Computed values

According to r²SCAN+rVV10, AlCH in No. 129 has a shear modulus G of 37 GPa and a Young modulus of 89 GPa.
At the r²SCAN level, Au1 S2 Sb1 in No. 152 shows a shear modulus G of 13 GPa and a Young modulus of 33 GPa.
At the r²SCAN level, TaW2C2N in Amm2 shows a shear modulus G of 279 GPa and a Young modulus of 674 GPa.
At the r²SCAN+U level, Cu2 La1 O4 in No. 88 shows a shear modulus G of 53 GPa and a Young modulus of 142 GPa.
At the r²SCAN level, sulvanite-type copper vanadium selenide shows a shear modulus G of 24 GPa and a Young modulus of 59 GPa.
At the r²SCAN level, B5 Be1 Zr3 in No. 38 shows a shear modulus G of 214 GPa and a Young modulus of 485 GPa.
At the r²SCAN level, LiGa2Ge2 in I-42d shows a shear modulus G of 26 GPa and a Young modulus of 68 GPa.
According to r²SCAN, Ir3 K1 Te8 in No. 2 has a shear modulus G of 18 GPa and a Young modulus of 46 GPa.
At the r²SCAN+U level, Mo2 O11 V2 in No. 1 shows a shear modulus G of 46 GPa and a Young modulus of 118 GPa.
At the r²SCAN level, TaW2 in I4/mmm shows a shear modulus G of 129 GPa and a Young modulus of 336 GPa.
At the r²SCAN+U level, monoclinic copper monoxide in No. 15 shows a shear modulus G of 29 GPa and a Young modulus of 80 GPa. As measured, CuO (C2/c) has a shear modulus of 47 GPa (polycrystal, measured elastic data extrapolated to full density) and a Young's modulus of 125 GPa (polycrystal, measured elastic data extrapolated to full density).
According to r²SCAN, Hf1 O6 Ta2 in No. 136 has a shear modulus G of 100 GPa and a Young modulus of 266 GPa.
According to r²SCAN, Ca2LaTaO6 in P21 has a shear modulus G of 66 GPa and a Young modulus of 171 GPa.
At the r²SCAN+rVV10 level, LaBe2B2O6F in Pmn21 shows a shear modulus G of 109 GPa and a Young modulus of 269 GPa.
According to r²SCAN+rVV10, O8 Pb1 Sn3 in No. 21 has a shear modulus G of 45 GPa and a Young modulus of 123 GPa.
At the r²SCAN+rVV10 level, Bi1 Li1 Na1 Tl1 in No. 216 shows a shear modulus G of 13 GPa and a Young modulus of 35 GPa.
At the r²SCAN+U level, Ni1 O3 Ra1 in No. 36 shows a shear modulus G of 17 GPa and a Young modulus of 48 GPa.
According to r²SCAN+U, Mo2O5 in Cmm2 has a shear modulus G of 53 GPa and a Young modulus of 140 GPa.
According to r²SCAN, BaPb3Fe2Nb2O12 in P42nm has a shear modulus G of 44 GPa and a Young modulus of 114 GPa.
According to r²SCAN, Si3 Y1 in No. 139 has a shear modulus G of 54 GPa and a Young modulus of 136 GPa.
According to r²SCAN, Ti3AgN in Pm-3m has a shear modulus G of 100 GPa.
According to r²SCAN, KNa3Ta2W2O12 in R-3m has a shear modulus G of 109 GPa and a Young modulus of 268 GPa.
According to r²SCAN+D4, GeSe in Cmcm has a shear modulus G of 17 GPa and a Young modulus of 42 GPa.
At the r²SCAN level, Mg13Se7S6 in R-3m shows a shear modulus G of 51 GPa and a Young modulus of 123 GPa.